First-principles data

formula	space group	case	functional	remark	result	experiment
SnTiHf2Te6S2	P2/m	-	HSE06	-	DOS within ~0.4 eV of EF 0.184 states/eV per atom	-
Co2PtCuO4	P2/c	-	r²SCAN	doubtful: two programs disagree under PBEsol	DOS within ~0.4 eV of EF 0.259 states/eV per atom	-
CuPd3Mg4	Fmmm	-	LDA	-	DOS within ~0.4 eV of EF 0.352 states/eV per atom	-
PdNbSi	Pnma	+1% [100] uniaxial strain	WC	-	DOS within ~0.4 eV of EF 0.565 states/eV per atom	-
AlMo4W2Ti	R3m	+2% [0001] uniaxial strain	vdW-DF-C09	-	DOS within ~0.4 eV of EF 0.857 states/eV per atom	-
Pb2Co	Fddd	-	PBEsol	-	DOS within ~0.4 eV of EF 0.924 states/eV per atom; degree of spin polarisation around EF -11.84 %; highest spin moment of any atom 0.312 μB	-
SnMo3S2Se4Te2	P3m1	-	HSE06+D3(BJ)	-	DOS within ~0.4 eV of EF 0.153 states/eV per atom	-
SnP2	Pa-3	-	PBEsol	-	DOS within ~0.4 eV of EF 0.229 states/eV per atom; VRH shear modulus G 36.16 GPa; Young's modulus E in the Hill approximation 93.55 GPa; single-crystal elastic constant C11 120.8 GPa; single-crystal elastic constant C12 52.97 GPa; single-crystal elastic constant C44 37.75 GPa	-
Cr2Ca3O7	I4/mmm	-	LDA	not the ground state	DOS within ~0.4 eV of EF 0.472 states/eV per atom; degree of spin polarisation around EF 56.77 %; highest spin moment of any atom 1.433 μB	-
Co6Hf3B3Si2Ge	Fmm2	(001)-plane biaxial strain: -1.5%	r²SCAN	-	DOS within ~0.4 eV of EF 0.435 states/eV per atom; energy relative to the unstrained structure 6.873 meV per atom; average in-plane stress (tensile positive) -6.429 GPa	-
BiIn2Cu2Co2Sb	P1	P1-ordered, unlike-pair fraction 67%	optPBE-vdW	-	DOS within ~0.4 eV of EF 0.605 states/eV per atom	-
Ni6PtCo2Fe3	Pm	-	PBEsol	-	DOS within ~0.4 eV of EF 1.082 states/eV per atom; degree of spin polarisation around EF -44.80 %; highest spin moment of any atom 2.716 μB	-
SnPt2Zr	P4_2/mmc	-	MS1	-	DOS within ~0.4 eV of EF 0.556 states/eV per atom	-
PtMnS2	R-3m	(11-20)-layered antiferromagnetic order	r²SCAN	-	DOS within ~0.4 eV of EF 0.621 states/eV per atom; highest spin moment of any atom 2.413 μB	-
CuAl3W10Ti2	Fmm2	-	vdW-DF-C09	-	DOS within ~0.4 eV of EF 0.796 states/eV per atom	-
Cu2Ni3Co3Nb4	Pm	-	HSE06	doubtful: the cells may differ in a second way, such as a distortion that only some of them made, so their differences needn't come from the stated change	DOS within ~0.4 eV of EF 0.786 states/eV per atom	-
PdCoFe10	C2/m	-2% [010] uniaxial strain	HSE06	-	DOS within ~0.4 eV of EF 0.373 states/eV per atom; degree of spin polarisation around EF -47.71 %; highest spin moment of any atom 3.176 μB	-
SnAu2Sb	R-3m	-	PBEsol	doubtful: the k-mesh, or the interpolation on it, may be too coarse	DOS within ~0.4 eV of EF 0.410 states/eV per atom	-
HfZrV6Ge4	Amm2	+1.2% biaxial strain in the (001) plane	PBEsol	doubtful: the average over energy may be far from the value at the Fermi level itself, and can even change the other way	DOS within ~0.4 eV of EF 0.601 states/eV per atom	-
Ni2MgO3	Immm	-	vdW-DF-cx	not the ground state	DOS within ~0.4 eV of EF 0.434 states/eV per atom; degree of spin polarisation around EF -14.25 %; highest spin moment of any atom 1.448 μB	-
Hf4Mn2Ir4NiPtAl4	I-42m	-	AM05	-	DOS within ~0.4 eV of EF 0.495 states/eV per atom	-
Co2B	I4/mcm	spins ferromagnetic	r²SCAN	-	DOS within ~0.4 eV of EF 0.648 states/eV per atom; degree of spin polarisation around EF -60.95 %; highest spin moment of any atom 1.442 μB	Co2B (tetragonal CuAl2-type, I4/mcm): ordered moment 0.8 μB (for Co)
Fe2Ru9Cu	P4/mmm	-	PBEsol+SOC	-	DOS within ~0.4 eV of EF 1.247 states/eV per atom; highest spin moment of any atom 1.485 μB; maximum on-site orbital magnetic moment (absolute value) 0.060 μB	-
Fe2La2SiGe3	Cm	-	PBEsol	-	DOS within ~0.4 eV of EF 0.600 states/eV per atom; energy difference ΔE with respect to the Pm ordered configuration 31.27 meV per atom	-